DFT results

When an F atom (bonded to Mo; 2.1 Å above the adsorbate-free surface's top heavy atom) of intact adsorbed MoF6 on distorted, bare (100) slab of cubic TaN (adsorbed at a surface density of 0.65 × 10¹⁴ per cm²) is calculated with PBEsol ΔSCF on r2SCAN+rVV10 geometries (remark: not checked against measurements; the thin slab distorts; the surface is metastable, as it has a lower form; the slab is probably too thin, so it may be 0.4 eV off; at best metastable, as a reacted form is lower), the F 1s BE shift (after adding the work function of the surface without adsorbates, reference: F attached to Mo in MoF$_6$ vapor) is -6.10 eV. When BaPd$_5$ in P6/mmm, #191 is calculated with r²SCAN, the a is 5.544 angstrom and the c-axis lattice parameter is 4.359 angstrom. Experimentally, BaPd5 (P6/mmm) has a = 5.503, c = 4.351 Å (powder X-ray diffraction).